Computed values

Formula  Space group  Case  experiment  Method  Remark  Result
Cs₃Sn₂Cl₇  Fmm2, orthorhombic  -  -  r2SCAN+rVV10  -  computed direct gap Eg^dir 2.12 eV
CaCO3  P3221  gap: HSE06, wavelength: 589, thickness: 500  CaCO3 (calcite): refractive index = 1.658 (at 589 nm, one index of a birefringent crystal); CaCO3 (calcite, R-3c): size of the birefringence = 0.17 (single crystal, visible light)  an independent-particle absorption spectrum (r2SCAN, shifted to HSE06's gap)  -  computed offset of the absorption edge above Eg 0.05 eV; variation of the optical absorption onset with polarisation 0.02 eV; optical absorption coefficient α at 589 nm 0.00 per μm; maximum theoretical power conversion efficiency (PCE) of a solar absorber layer 500 nm thick 0.0 %; refractive index n (λ = 589 nm) 1.65; birefringence at a wavelength of 589 nm 0.123
MnCo₂H₃  Pmmm, orthorhombic  -  -  r2SCAN  -  V/N 7 Å³/atom
MoO₂F₂  R3, rhombohedral  -  -  r2SCAN+rVV10  -  V/N 16 Å³/atom
AlAsO₄  P2/c, monoclinic  -  -  AFQMC on cohesion (with the RPA's size correction)  -  AFQMC cohesive energy 5.15 eV/atom; ratio of the correlation contribution to the total cohesive energy 44 %
Ge₅As₂Te₈  P3̄m1, trigonal  -  density = 6.2 g/cm³ (trigonal, direct measurement)  r2SCAN+rVV10  -  density ρ 6.33 g/cc; energy above the lowest-energy combination of other phases 37 meV/atom; energy of cohesion 3.11 eV/atom
ZrSb  P6₃/mmc, hexagonal  -  -  r2SCAN+rVV10  -  density ρ 7.00 g/cc; energy above the lowest-energy combination of other phases 33 meV/atom; energy of cohesion 5.19 eV/atom; density of states at the Fermi energy 0.65 per eV per atom
LaFeRuO₆  P2₁/m, monoclinic  -  -  r2SCAN+U  -  magnetic moment 0.0 μ_B/atom
Cs₇Au₃Sn₈  P1̄, triclinic  -  -  a learned potential, which relaxed it where DFT didn't  -  volume from machine-learning force field relaxation without DFT refinement 44.67 Å³/atom; E_form (relaxed and evaluated with an ML potential) -0.277 eV/atom; MLIP E_hull (MLIP-relaxed structure) 84 meV/atom
double perovskite Ca₃ReO₆  -  -  -  r2SCAN  the magnetic order is undecided  highest magnetic moment on any atom 0.41 Bohr magnetons; Js 0.00 T; energy of the lowest non-ferromagnetic order relative to the ferromagnetic state -1 meV per magnetic atom
Li₅SbTe  I4₁md, tetragonal  -  -  the learned potential PET-MAD, at its own relaxed structure and not DFT's  -  V0 (MLIP-relaxed structure) 20.01 Å³/atom; MLIP formation energy (MLIP-relaxed structures) -0.910 eV/atom; MLIP energy above competing phases (MLIP-relaxed structures) 31 meV/atom
cubic Hf3N4  I-43d  -  volume = 10.75 Å³/atom (diffraction)  PBE  -  V/N 11 Å³/atom
RbHg2  Imma  -  density = 8.06 g/cm³ (KHg2 type)  r2SCAN  -  density ρ 7.76 g/cc; energy of cohesion 0.85 eV/atom; density of states at the Fermi energy 0.54 per eV per atom
fresnoite-type K₂V₃O₈  -  -  -  r2SCAN+U  -  density ρ 2.87 g/cc; energy above the lowest-energy combination of other phases -17 meV/atom
MgZn3Se4  I-42m  -  -  an optimally tuned hybrid (PBE-based)  -  SR exact-exchange weight from optimal tuning 36.5 %; spread of the WF selected for tuning 2.88 Å²
Ba5PdSn4  P-1  -  -  r2SCAN  -  magnetic moment 0.0 μ_B/atom